Calculated properties

crystal & symmetry & case & theory & remark & result & measured \\
\hline
manganese disulphide & Fd-3m, cubic & - & DFT (PBEsol) & - & cell parameter a 9.360 angstrom; volumetric mass density 3.857 g/cm³; mean nearest-neighbour distance 2.304 angstrom; shortest Mn–X distance (X in the first shell) 2.304 angstrom; d$_{max}$ from Mn to its first coordination shell 2.304 angstrom & MnS2 (hauerite, Pa-3): density = 3.46 g/cm³ (from specific gravity) \\
cadmium germanium diphosphide & R3m, rhombohedral & - & AM05 & - & density of states within about 0.2 eV of the Fermi energy 0.249 states/eV per atom; average band velocity magnitude at E$_{F}$ 3.661 10⁵ m/s & - \\
Pb4 S3 Se1 & Imma, orthorhombic & - & DFT (PBEsol) & - & volumetric mass density 7.915 g/cm³; mean nearest-neighbour distance 2.939 angstrom; cell parameter a 5.950 angstrom; lattice parameter b 5.950 angstrom; c 23.80 angstrom & - \\
Al1 Ga1 S3 & Cm, monoclinic & - & DFT (PBEsol) & - & volumetric mass density 3.413 g/cm³; mean nearest-neighbour distance 2.294 angstrom; cell parameter a 15.29 angstrom; lattice parameter b 3.612 angstrom; c 6.977 angstrom; cell angle beta (conventional cell) 103.0 deg & - \\
Al2 Nb1 O8 Ta1 & Cm, monoclinic & - & HSE06@PBE & - & theoretical band gap 5.7 eV & - \\
alpha-anhydrous beryllium sulfate & - & - & DFT (r2SCAN) & - & theoretical E$_{g}$ (direct) 8.079 eV & - \\
As2 Ga2 Sr1 & P2$_{1}$/c, monoclinic & -3% equibiaxial strain in (001) & DFT (PBEsol) & doubtful: the k-points may have missed a band edge, or a crossing of bands & theoretical band gap 0.9 eV & - \\
bismuth chromite & P4mm, tetragonal & P = 6 GPa & DFT (PBE) & - & largest atomic spin magnetic moment 2.570 μB & BiCrO3 (C2/c) at ambient pressure: ordered moment = 2.55 μB (for Cr, by neutron diffraction) \\
zirconium(IV) iodide & P2/c, monoclinic & - & rev-vdW-DF2 & - & reciprocal of the direction-averaged inverse hole effective mass 0.612 m_e & - \\
Re1 Si1 Ti1 & P-62m, hexagonal & uniaxially strained by +3% along [0001] & DFT (r2SCAN) & - & lowest zone-center optical phonon frequency (negative if imaginary) 145.5 1/cm & - \\
Se2 Ta1 Te2 Zr1 & P-6m2, hexagonal & at the lattice parameters of WTaSe$_{2}$Te$_{2}$ & DFT (PBE) & - & density of states within about 0.2 eV of the Fermi energy 0.836 states/eV per atom & - \\
Al2 As1 Sb1 & R3m, rhombohedral & -2.4% equibiaxial strain in (0001) & PET-OMat-S (machine-learned potential) & - & energy relative to the unstrained structure 12.00 meV atom⁻¹; half-trace of the in-plane stress tensor (compression negative) -3.098 GPa & - \\
silicon(IV) oxide & I4$_{1}$/amd, tetragonal & +4.5% equibiaxial strain in (100) & DFT (PBEsol) & - & static k value 12 & unstrained SiO2 (phase not stated): static permittivity = 3.9 \\
zirconium(IV) molybdate & P-3m1, trigonal & - & DFT-LDA & - & theoretical band gap 3.2 eV & - \\
PtCu & P3m1 & +2.25% biaxial strain in the (0001) plane, other dimensions held & CHGNet 0.3.0 (machine-learned potential) & - & energy relative to the unstrained structure 15.44 meV atom⁻¹; half-trace of the in-plane stress tensor (compression negative) 7.196 GPa & - \\
niobium hemicarbide & P-3m1, trigonal & - & DFT (r2SCAN) & - & density of states within about 0.2 eV of the Fermi energy 0.332 states/eV per atom & - \\